{"formula": "GaIn₃P₃Sb", "sg": "No. 38", "xc": "MACE-MPA-0 (machine-learned potential)", "G_VRH [GPa]": 26.81, "Young's modulus E in the Hill approximation [GPa]": 70.33, "Poisson's ratio (Voigt–Reuss–Hill average)": 0.311, "hardness (Vickers, empirical estimate) [GPa]": 4.049, "polycrystalline longitudinal sound velocity [km/s]": 4.520, "vt (polycrystal) [km/s]": 2.366}
{"formula": "CrB-type BMn", "case": "+3% (001) biaxial strain, out-of-plane dimension fixed", "xc": "r²SCAN", "net magnetization [μB per atom]": 1.16, "experiment": "unstrained BMn (Cmcm): saturation moment per atom = 0.77 μB (10 K, vibrating-sample magnetometry)"}
{"formula": "GaO₄Os", "sg": "No. 14", "case": "(100) in-plane biaxial strain of +0.5%", "xc": "GGA-PBEsol", "DOS near EF (about ±0.4 eV) [states/eV per atom]": 0.561, "energy relative to the unstrained structure [meV/atom]": 0.609, "average in-plane normal stress (+ tensile, − compressive) [GPa]": 2.045}
{"formula": "MgSb₄Sn₂Zn", "sg": "No. 82", "xc": "SG4", "remark": "doubtful: the gap is so narrow that the bands may be crossed or inverted", "calculated direct gap Eg,dir [eV]": 0.095}
{"formula": "Ag₃BiO₆", "sg": "No. 65", "xc": "BEEF-vdW", "DOS near EF (about ±0.2 eV) [states/eV per atom]": 0.993}
{"formula": "Nb₂NiRu₅", "sg": "No. 47", "xc": "PET-OMat-S (machine-learned potential)", "G_VRH [GPa]": 115.1, "Young's modulus E in the Hill approximation [GPa]": 299.2, "Poisson's ratio (Voigt–Reuss–Hill average)": 0.299, "polycrystalline longitudinal sound velocity [km/s]": 6.108, "vt (polycrystal) [km/s]": 3.268, "θD from elastic constants [K]": 446.2}
{"formula": "SeSn₂Te", "sg": "No. 8", "case": "lattice parameters set to Pb₂SeTe values", "xc": "rev-vdW-DF2", "calculated band gap [eV]": 0.45}
{"formula": "AlCuNi", "sg": "No. 74", "xc": "GGA-PBEsol", "average volume per atom [Å3/atom]": 12.2}
{"formula": "NbRh3", "sg": "P63/mmc", "xc": "PET-OMAD-S (machine-learned potential)", "E_form [eV per atom]": -0.56}
{"formula": "Al₂BaO₆Zr", "sg": "No. 155", "xc": "DFT-LDA", "remark": "doubtful: it includes the strain energy of another functional's geometry", "E_form [eV per atom]": -3.50}
{"formula": "CaMg₄Sr₅", "sg": "No. 123", "xc": "OFR2", "remark": "doubtful: it includes the strain energy of another functional's geometry", "E_form [eV per atom]": -0.04}
{"formula": "VSe2", "sg": "R3m", "case": "on the lattice of TaSe2", "xc": "HSE06+D3(BJ)", "calculated band gap [eV]": 0.00}